Calculated properties

[sX-LDA] Pb2Sb2O4BrCl (space group Amm2), uniaxially strained by -0.8% along [001]: computed smallest direct gap = 2.499 eV
[LMBJ] Mg2SSe (space group I-42d), -1% biaxial strain in the (001) plane: computed smallest direct gap = 4.477 eV
[AM05] Al4AsSb3 (space group P3m1), uniaxially strained by -1.5% along [0001]: computed smallest direct gap = 0.258 eV
[HSE06] MgZn2O3 (space group P3m1): computed smallest direct gap = 2.840 eV [lab value: MgZn2O3 (alloy, P63mc): band gap = 3.99 eV (film, optical transmission)]
[WC] Ba2SSe (space group R3m): computed smallest direct gap = 2.413 eV
[GW (G0W0 from r²SCAN)] RbK2ReO4 (space group I-4), at 15 GPa: computed smallest direct gap = 4.971 eV
[GW (G0W0 from PBEsol)] Sc5YO9 (space group P3m1): computed smallest direct gap = 5.646 eV
[AM05] rock salt ZnO (space group Fm-3m): computed smallest direct gap = 2.305 eV [lab value: ZnO (hexagonal, P63mc): band gap = 3.3 eV]